First-principles data

| Formula | Space group | Case | Theory | Remark | Result | expt. |
|---|---|---|---|---|---|---|
| BaCaMnTe$_{3}$ | #63 | - | r2SCAN+rVV10 | not the ground state | largest spin moment on one atom 4.446 μB | - |
| Ir2Cu3Al3 | P3m1 | neutral Cu vacancy (next to 4 Al, 3 Cu and 4 Ir), 32-atom cell | r2SCAN+SOC | - | density of states within about 0.4 eV of the Fermi level 0.364 states/eV per atom | - |
| SrCaHgAs$_{2}$(110) slab | #36 | thickness t = 12.7 Å | r2SCAN+SOC | doubtful: it includes the strain energy of another functional's geometry | surface energy 0.9 J/m2 | - |
| MgFeIr2 | Fm-3m | (110) surface, 6.4 Å film | r2SCAN | doubtful | orbital moment of the most magnetic element 0.101 μB | - |
| Ta$_{2}$IrAl$_{3}$(10$\bar{1}$0) slab | #194 | thickness t = 13.3 Å | HSE06 | - | work function 4.0 eV | - |
| InGaSe2 | P-6m2 | Sn substituting for Ga (next to 1 In and 3 Se), 1 in 12 | r2SCAN+rVV10 | doubtful: it includes the strain energy of another functional's geometry | substitution energy 1.4 eV | - |
| Na$_{2}$LiBiO$_{4}$ | #69 | - | HLE16 | - | onset of strong absorption (10 per μm) 2.141 eV; reflectance at 589 nm 17.09 %; refractive index at 589 nm 2.308; extinction coefficient at 589 nm 0.438; refractive index at 193 nm 1.226; extinction coefficient at 193 nm 0.478 | - |
| Mg$_{2}$Ni$_{3}$As(10$\bar{1}$0) slab | #194 | thickness t = 8.6 Å | HSE06 | - | work function 3.8 eV | - |
| brucite-type H$_{2}$CoO$_{2}$ | - | - | r2SCAN+rVV10 | - | density of states within about 0.2 eV of the Fermi level 1.021 states/eV per atom; spin polarisation near the Fermi level -100 %; largest spin moment on one atom 2.706 μB | - |
| NbPd$_{5}$Ag$_{2}$ | #69 | - | r2SCAN | - | lattice constant a 5.651 Å; lattice constant b 5.652 Å; lattice constant c 15.72 Å; density 11.13 g/cm³; mean distance to the nearest neighbour 2.757 Å; mean distance from Nb to its 12 nearest neighbours 2.765 Å | - |
| Zr$_{2}$IrP(010) slab | #11 | thickness t = 5.7 Å | r2SCAN+rVV10 | - | work function 3.7 eV | - |
| Mg2Mo3O8 | P63mc | Te substituting for Mg (4-fold site), 1 in 4 | r2SCAN | doubtful: this method may have relaxed the cell to another structure than the given one | lattice constant a 5.846 Å; lattice constant c 10.14 Å; mean distance from the doped site to its 4 nearest neighbours 1.983 Å; change in volume per atom 1.327 % | - |
| Rb$_{2}$CoS$_{2}$ | #72 | Cs replacing Rb, 1 out of 12 | PBEsol | not the ground state | density of states within about 0.4 eV of the Fermi level 0.598 states/eV per atom; spin polarisation near the Fermi level -74.30 %; net spin moment of the cell 18 μB; largest spin moment on one atom 2.174 μB | - |
| γ-ZrH | - | - | PBEsol | - | volume 13 Å³/atom | volume 13.01 Å³/atom (diffraction) |
| TaMo$_{3}$S$_{4}$Te$_{4}$ | #6 | neutral Te vacancy (site 2 of 4), 24-atom supercell, referenced to the pure elements | rVV10 | - | defect formation energy 1.9 eV | - |
| Cd$_{5}$Zn$_{2}$S$_{7}$ | #8 | neutral Cd vacancy (site 3 of 5), 28-atom host supercell | r2SCAN | - | mean outward shift of the defect site's first shell of neighbours -0.155 Å; largest shift of a host atom 0.196 Å | - |
| Sr$_{2}$PbC$_{3}$O$_{9}$ | #5 | - | MACE-MPA-0 (machine-learned potential) | - | volume 15 Å³/atom | - |
| BaSc$_{4}$Al$_{5}$ | #123 | - | BEEF-vdW | - | density of states within about 0.2 eV of the Fermi level 0.554 states/eV per atom | - |
| Ag$_{2}$BiInS$_{4}$ | #31 | Si replacing In, 1 out of 4 | r2SCAN+rVV10 | - | computed widest gap near the Fermi level 1.068 eV; computed gap between filled and empty levels 0.000 eV | - |
| In5Al2NP6 | Cm | - | SevenNet-l3i5+D3(BJ) (machine-learned potential) | - | bulk modulus 70 GPa | - |
| La2AuGe | P4/mmm | - | PBEsol | - | energy of formation -0.7 eV/atom | - |
| BaCuMnSe$_{3}$ | #63 | - | MACE-MPA-0 (machine-learned potential) | - | shear modulus (Hill average) 17.46 GPa; Young's modulus (Hill average) 46.46 GPa; Poisson's ratio (Hill average) 0.330; longitudinal speed of sound in a polycrystal 3.456 km/s; transverse speed of sound in a polycrystal 1.740 km/s; elastic Debye temperature 202.4 K | - |
| Ba2HgO2Br2 | C2/m | (010) surface, 6.4 Å film | HSE06 | - | computed smallest direct gap 4.234 eV | - |
| Sc$_{3}$Se$_{2}$S(001) slab | #71 | thickness t = 17.1 Å | r2SCAN | - | surface energy 0.7 J/m2 | - |